Simulation summary

A sheet of ScGe2SbSe5 [P3m1, #156] (1-layer) was studied in rev-vdW-DF2 (remark: doubtful), where its electron affinity χ equals 4.34 eV.
Within MACE-MPA-0 (machine-learned potential), NiCoFe2B2 [Fmm2, #42] is found to have a frequency of the lowest Γ-point optical mode (negative values denote imaginary frequencies) of 104.7 cm^-1.
A (110) film of indium phosphide (≈10 Å thick, P → N substitution at the outermost P sites) was studied in PBE+D4, where its electron affinity χ equals 4.59 eV.
Pb incorporated on the In sublattice (site 1 of 3) in Ga2In3AsSb4 [R3m, #160] (Pb doping level: 11.1%) was studied in LDA, where its electronic density of states near the Fermi level (within about 0.4 eV) equals 0.130 states/eV per atom.
Within GGA-PBE, the (001) hafnium titanate surface [P2/c, #13] (7.6 Å thick layer) is found to have an E_vac − E_VBM of 6.48 eV.
Within GGA-PBE, MoPt [Pmma] is found to have a formation energy from the elements of -0.33 eV atom⁻¹.
The (110) surface of LiAsSe2 [C2/m] (16.2 Å film) was studied in GGA-PBE (remark: doubtful: it includes the strain energy of another functional's geometry), where its E_surf equals 0.07 J m-2.
Within GGA-PBE, the (110) cubic aluminum antimonide surface (6.5 Å thick layer) is found to have a work function Φ of 4.94 eV. Measurements on the (110) surface of AlSb (F-43m) find a work function of 4.86 eV ((110) face).
Within rSCAN, Al3Rh [Pm-3m, #221] is found to have a calculated bandgap of 0.00 eV.
Within GGA-PBEsol, In incorporated on the Mg sublattice in MgCaS2 [R-3m, #166] (1 of 7 replaced) is found to have a lattice parameter a of 3.860 Å, a unit-cell edge length c of 18.80 Å, a mean distance between the dopant and its 6 nearest neighbours of 2.767 Å and a ΔV_atom/V_atom of 2.135 %.
Within PBE+D3, a sheet of GaS is found to have an E_vac − E_VBM of 6.37 eV.
Within GGA-PBEsol, the (110) surface of chalcopyrite BeSnAs2 [I-42d] (11.9 Å film) is found to have an E_surf of 0.85 J m-2.
Within GGA-PBEsol, CuAu-type PtNi is found to have a lattice parameter a of 2.680 Å, a unit-cell edge length c of 3.570 Å, a crystallographic density Dx of 16.44 g/cc, a mean nearest-neighbour distance of 2.603 Å and a shortest interatomic contact of 2.603 Å.
the (010) WHfO4 surface [Cmmm, #65] (3.5 Å thick layer) was studied in LDA, where its work function Φ equals 4.81 eV.
Within GW (G0W0@PBE), ScAlBr4Cl2 [P-1] is found to have a calculated bandgap of 4.31 eV.
the (100) MoWSi4 surface [C2/m, #12] (7.9 Å thick layer) was studied in GGA-PBE, where its E_surf equals 2.35 J m-2.
The (10-10) surface of 1T-LiTiS2 [P-3m1] (5.9 Å film) was studied in GGA-PBEsol, where its mean nearest-neighbour distance equals 2.403 Å, its film thickness (nucleus to nucleus) equals 4.854 Å and its shortest interatomic contact equals 2.362 Å.
Within GGA-PBE, W2GeSi3 [Amm2, #38] (remark: doubtful) is found to have an electronic density of states near the Fermi level (within about 0.2 eV) of 0.109 states/eV per atom.
A sheet of Sn2S2SeTe [Cm, #8] (1-layer) was studied in LDA, where its formation energy from the elements equals -0.24 eV atom⁻¹.
Within GGA-PBE, the (0001) surface of hexagonal Gd2O3 [P-3m1] (11.7 Å film) is found to have a magnetic moment per atom of 2.80 μB/atom.
Within GGA-PBE, C incorporated on the As sublattice (site 3 of 5) in Al8P3As5 [Cm, #8] (1 of 10 replaced) is found to have a lattice parameter a of 25.91 Å, a lattice parameter b of 3.922 Å, a unit-cell edge length c of 6.835 Å, a mean distance between the dopant and its 4 nearest neighbours of 2.027 Å and a ΔV_atom/V_atom of -4.114 %.
the (010) TaTiSiGe surface [Cm, #8] (3.6 Å thick layer) was studied in optB86b-vdW (remark: doubtful: it includes the strain energy of another functional's geometry), where its E_surf equals 1.98 J m-2.
A sheet of chromium silicon telluride [R-3, #148] (2L) was studied in PBE+D3(BJ), where its mean nearest-neighbour distance equals 2.520 Å, its separation of the outermost nuclei along the surface normal equals 10.13 Å and its mean interlayer d-spacing equals 6.684 Å.
Cs4Ag2SbBi [Amm2, #38] was studied in GGA-PBE, where its conduction-band effective mass equals 0.21 m0.
Fe4GeSi3 [R3, #146] was studied in PBE+rVV10L (remark: doubtful: the gap is so narrow that the bands may be crossed or inverted), where its calculated bandgap equals 0.11 eV.
Within GGA-PBEsol, Ni6GeSi [P4/mmm, #123] (remark: doubtful) is found to have an electronic density of states near the Fermi level (within about 0.4 eV) of 0.525 states/eV per atom.
the (110) GeSiO4 surface [C2221, #20] (10.2 Å thick layer) was studied in optB88-vdW, where its electron affinity χ equals 4.67 eV.
Within AM05, zirconium silicon selenide [P4/nmm, #129] is found to have a calculated bandgap of 0.00 eV.
Within PBE+D3(BJ), a sheet of WNbS4 [Cm, #8] (2L) is found to have a work function Φ of 5.89 eV.
PaYO4 [I41/amd, #141] was studied in SCAN, where its calculated min. direct gap equals 3.419 eV.
Within LDA, N incorporated on the O sublattice (next to 1 Hf and 1 Sn) in SnHfO4 [Pmma, #51] (N doping level: 6.25%) (remark: doubtful) is found to have a calculated largest gap near EF of 1.460 eV.
Within GGA-PBE, Ti incorporated on the Sb sublattice in TaSbO5 [Pm, #6] (1 of 4 replaced) (remark: doubtful) is found to have a total spin magnetic moment of the cell of 0.401 Bohr magnetons and a maximum spin magnetic moment on a single atom of 0.056 Bohr magnetons.